1T-Gd2CCl2 / r2SCAN+rVV10 / volume: 22.4 Å^3/atom [expt.: volume 23.20 Å³/atom (diffraction)]
SnMg2SiAs4 (#82), conduction electrons / HSE06 with spin–orbit coupling / thermopower at 300 K for a doping level of 1e+18 cm⁻³: -277 μV K⁻¹ / thermopower at 300 K for a doping level of 1e+19 cm⁻³: -138 μV K⁻¹ / thermopower at 300 K for a doping level of 1e+20 cm⁻³: -105 μV K⁻¹ / thermopower at 300 K for a doping level of 1e+21 cm⁻³: -47 μV K⁻¹
LiGe2N3 (#36) / DFT (r2SCAN) (remark: signs depend on the cell's orientation) / second-order nonlinear coefficient d31: 4.67 pm/V / second-order nonlinear coefficient d33: -4.47 pm/V / second-order nonlinear coefficient d32: 1.75 pm/V
copper fluoroborate (#12) / r2SCAN+rVV10 / phonon cutoff frequency: 1367 cm-1 / zone-center wavenumber ν_LO of the highest longitudinal mode: 1367 cm-1 / mean vibrational frequency: 444 cm-1 / T_D derived from the average phonon frequency: 852 K / largest phonon band gap: 141 cm-1 / phonon zero-point energy E_ZP: 82.6 meV per atom
Ga2InAs3 (#9) / r2SCAN and r2SCAN+rVV10 / high-frequency dielectric constant: 12.0 / ionic permittivity: 2.31 / refraction index: 3.47 / birefringence magnitude: 0.011 / optical reflectivity at photon energies below E_g: 0.305 / α_el: 27.3 Å³ per formula unit
bismuth orthosilicate (#220), hole carriers / HSE06 with spin–orbit coupling / thermopower at 900 K for a doping level of 1e+18 cm⁻³: 736 μV K⁻¹ / thermopower at 900 K for a doping level of 1e+19 cm⁻³: 538 μV K⁻¹ / thermopower at 900 K for a doping level of 1e+20 cm⁻³: 340 μV K⁻¹ / thermopower at 900 K for a doping level of 1e+21 cm⁻³: 149 μV K⁻¹
TaSrSbO6 (#163) / DFT (r2SCAN) / Frohlich parameter (hole): 7.4 / electron Fröhlich coupling constant: 3.5
TaBi3O7 (#20), hole carriers / r2SCAN with spin–orbit coupling / thermopower at 900 K for a doping level of 1e+18 cm⁻³: 798 μV K⁻¹ / thermopower at 900 K for a doping level of 1e+19 cm⁻³: 599 μV K⁻¹ / thermopower at 900 K for a doping level of 1e+20 cm⁻³: 401 μV K⁻¹ / thermopower at 900 K for a doping level of 1e+21 cm⁻³: 202 μV K⁻¹